HfW₂N₃ (space group I4/mmm, No. 139) by r2SCAN -> ρ 14.96 g cm⁻³, average nearest-neighbor distance ⟨dNN⟩ 2.125 Å, a-axis length 3.116 Å, lattice parameter c 13.44 Å, avg. NN distance at the Hf site (6 neighbors) 2.182 Å
ZnSnCSe (space group I2₁2₁2₁, No. 24), -0.75% [010] uniaxial strain by PBE+D3 -> strain energy per atom 0.230 meV atom⁻¹, axial stress under uniaxial loading (tensile positive) -0.494 GPa
cubic Nb₃Sn by r2SCAN -> ρ 8.848 g cm⁻³, average nearest-neighbor distance ⟨dNN⟩ 2.730 Å, a-axis length 5.304 Å, avg. NN distance at the Sn site (12 neighbors) 2.965 Å; vs expt.: density 8.92 g/cm³, a = 5.289 Å (Cr3Si type, 75 at.% Nb)
ZrGeO4 (space group I-4m2), at 2 GPa by PBE -> average electron effective mass 0.62 m0
Sc2BiAlO6 (space group R3) by PBEsol -> mh* (harmonic average over directions) 2.608 m0
Li₃EuAl₈ (space group Cmmm, No. 65) by PBE+U -> total magnetic moment per atom 0.00 μ_B/atom
YRe₂SiC (space group Cmcm, No. 63) by PBE -> N(E) within ~0.2 eV of EF 0.448 states/eV per atom
YAlN₂ (space group P3m1, No. 156) by PBE -> computed band gap 1.98 eV
KFeSe₂ (space group C2/c, No. 15) by PBEsol -> largest single-site spin moment (m_max) 2.693 μB; vs expt.: ordered moment 3 μB (powder, for Fe, neutron diffraction)
Hf₂TiO₆ (space group I4/mmm, No. 139) by GW (G₀W₀@PBE) -> computed band gap 3.00 eV
PtFe₃SiS₂ (space group R3̄m, No. 166) by PET-OMat-S (machine-learned potential) (remark: doubtful: it relaxed to a cell whose proportions differ from the given one's by over 8%) -> formation energy per atom -0.08 eV atom⁻¹
ordered PbZr₀.₅Ti₀.₅O₃ (space group Pmm2, No. 25) by PBEsol -> atomic volume 13.6 Å^3/atom